{"compound": "CsMnAu4Zn3", "space_group": "Cm", "method": "DFT-r2SCAN", "volume [Å³ per atom]": 22}
{"compound": "TaNiGa", "space_group": "Cmcm", "system": "no spin", "method": "r²SCAN+rVV10", "volume [Å³ per atom]": 14}
{"compound": "Hf9Nb3Re2", "space_group": "P63/mmc", "method": "DFT-r2SCAN", "volume [Å³ per atom]": 21}
{"compound": "Au2AlCrO4", "space_group": "P-3m1", "method": "r²SCAN+U", "volume [Å³ per atom]": 12}
{"compound": "Pb2InF7", "space_group": "Cm", "method": "r²SCAN+rVV10", "volume [Å³ per atom]": 15}
{"compound": "Li2MgS2", "space_group": "P6_3mc", "method": "r²SCANh", "volume [Å³ per atom]": 19}
{"compound": "Fe3Si2O8", "space_group": "C2/m", "method": "r²SCAN+U", "volume [Å³ per atom]": 10}
{"compound": "K2O", "space_group": "C2/m", "method": "DFT-HSE06", "volume [Å³ per atom]": 30, "experimental value": "K2O (Fm-3m): volume 22.22 Å³/atom (diffraction)"}
{"compound": "δ′-SrSiO3", "method": "DFT-r2SCAN", "volume [Å³ per atom]": 14, "experimental value": "SrSiO3 (C2/c): volume 14.87 Å³/atom (293 K, diffraction)"}
{"compound": "MgIn2Ga", "space_group": "P4/nmm", "method": "DFT-PBE", "volume [Å³ per atom]": 24}
{"compound": "CdFeIn2Cl4", "space_group": "I-4", "method": "r²SCAN+rVV10", "volume [Å³ per atom]": 25}
{"compound": "NiBeSi", "space_group": "P-3m1", "method": "DFT-PBEsol", "volume [Å³ per atom]": 10}